Calculated properties

- MoS$_2$, freestanding sheet, 180°-twisted bilayer, S-on-S stacking: optB86b-vdW calculated band gap E$_g$ 1.5 eV
- ordered MgS$_{0.5}$Te$_{0.25}$Se$_{0.25}$ [R3m, #160], periodic 2/2 multilayer: PBEsol mass density 2.953 g/cm3, average nearest-neighbor distance 2.507 Å, lattice parameter along the a axis 4.173 Å, lattice parameter c 82.32 Å, average nearest-neighbor distance around Te (CN = 4) 2.717 Å, average nearest-neighbor distance around Se (CN = 4) 2.565 Å
- Zr$_3$CN [R3m, #160]: LDA formation energy from the elements -1.3 eV per atom
- ThPS [P4/nmm, #129]: WC (remark: doubtful: the cells may differ in a second way, such as a distortion that only some of them made, so their differences needn't come from the stated change) DOS within ~0.4 eV of E$_F$ 0.334 states/eV per atom
- CsLaZr$_2$O$_6$ [Amm2, #38]: MACE-MPA-0+D3(BJ) (machine-learned potential) formation energy from the elements -3.3 eV per atom
- ordered Sn$_{0.5}$Si$_{0.25}$Ge$_{0.25}$C [P3m1, #156], periodic 1/1 multilayer: PET-OMat-S (machine-learned potential) volume per atom 14 A^3/atom
- CdNiS$_2$ [P3m1, #156]: PBE lattice parameter along the a axis 3.874 Å, lattice parameter c 6.405 Å, mass density 4.692 g/cm3, average nearest-neighbor distance 2.322 Å, average nearest-neighbor distance around Ni (CN = 4) 2.279 Å
- Pb2SiGeC4 [P3m1], 1 + 1 superlattice: GW (G0W0 from PBEsol) calculated band gap E$_g$ 0.8 eV
- Co$_2$AgCuSn$_4$ [P2/m, #10]: PW91 (remark: doubtful: it includes the strain energy of another functional's geometry) formation energy from the elements 0.0 eV per atom
- L10 AgPd [P4/mmm], 1 + 1 superlattice: PBE c-axis resistivity scaling figure of merit (ρ$_{0λ}$) 12.56 10⁻¹⁶ Ω m²
- LaBiTe$_2$F$_2$ [P3m1, #156], periodic 2/2 multilayer: WC (remark: doubtful: it includes the strain energy of another functional's geometry) formation energy from the elements -1.8 eV per atom
- ZnCdC2O6 [R32], 2 + 2 superlattice: PBEsol calculated band gap E$_g$ 3.1 eV
- MnRuO3 [R3c]: PBEsol calculated band gap E$_g$ 0.0 eV
- MnFeCoNi [Pmmn, #59], periodic 1/1 multilayer: PBE net magnetic moment μ 1.9 μ_B/atom [experiment: MnFeCoNi (fcc, Fm-3m): saturation moment per atom 0.19 μB (as-cast, not at 0 K)]
- ordered Mo$_{0.5}$W$_{0.5}$Se$_{1.5}$Te$_{0.5}$ [P3m1, #156], periodic 2/2 multilayer: PBE+D3(BJ) calculated band gap E$_g$ 0.6 eV
- B2CTe, sheet: r2SCAN (remark: doubtful: it includes the strain energy of another functional's geometry) formation energy from the elements 0.8 eV per atom
- TaHfVC$_2$ [R3m, #160]: r2SCAN mass density 11.55 g/cm3, average nearest-neighbor distance 2.160 Å, lattice parameter along the a axis 3.129 Å, lattice parameter c 22.10 Å, average nearest-neighbor distance around Hf (CN = 3) 2.209 Å
- MoTeSe [P6$_3$mc, #186]: LDA formation energy from the elements -0.5 eV per atom
- theta-TaN [P-6m2]: BLYP volume per atom 11 A^3/atom [experiment: volume 10.78 Å³/atom (diffraction)]
- Sb2Se2Te, sheet, two layers, turned 180°, Se over Se: r²SCAN+D4 (remark: doubtful) electron affinity 4.1 eV
- HfSTe, sheet, two layers, turned 180°, Te over Te: PBE+D3(BJ) calculated band gap E$_g$ 0.0 eV
- WSSe [P$\bar{6}$m2, #187]: PBE+D3(BJ) (remark: doubtful) average high-frequency dielectric constant 12.54, static refractive index n(0) averaged over directions 3.541
- Mn$_2$CuCoSnGe [P3m1, #156], periodic 2/2 multilayer: PBE net magnetic moment μ 1.1 μ_B/atom
- Bi$_2$S$_3$, freestanding sheet, 2L, parallel orientation, S eclipsing S: HSE06@PBE calculated lowest direct bandgap 1.662 eV
- PtAs$_2$ [C2/c, #15]: MACE-MPA-0 (machine-learned potential) Debye temperature (elastic) 286.7 K [experiment: PtAs2 (Pa-3): Debye temperature 325 K (approximate)]
- ordered MnCoSb$_{0.5}$As$_{0.5}$ [P$\bar{4}$m2, #115], periodic 1/1 multilayer: PBE net magnetic moment μ 1.0 μ_B/atom
- Nb4AsP3 [Cm]: PBE average nearest-neighbor distance around Nb (CN = 6) 2.567 Å
- PtS$_2$, freestanding sheet, 2L, parallel orientation, S eclipsing S: PBE+D3(BJ) calculated band gap E$_g$ 1.4 eV
- ordered Cd$_{0.5}$Hg$_{0.5}$S$_{0.5}$Se$_{0.5}$ [R3m, #160]: PBE+D3(BJ) formation energy from the elements -0.4 eV per atom
- MgSn$_2$I$_3$Br$_3$ [P31m, #157], periodic 1/1 multilayer: PET-OMat-S+D3(BJ) (machine-learned potential) arithmetic mean of the Voigt and Reuss shear moduli 9.30 GPa, VRH Young's modulus 24.91 GPa, highest Gamma-point phonon wavenumber of the calculated cell 207.6 cm⁻¹, Poisson's ratio from the Hill-averaged bulk and shear moduli 0.339, longitudinal wave velocity of the polycrystalline aggregate 2.849 km/s, v$_t$ (polycrystal) 1.407 km/s
- Hg2MgZnSe2Te2 [Pmm2], 1 + 1 superlattice: PBE volume per atom 31 A^3/atom
- TaSnSe$_4$ [P2/m, #10]: PBE (remark: doubtful: it includes the strain energy of another functional's geometry) formation energy from the elements -0.5 eV per atom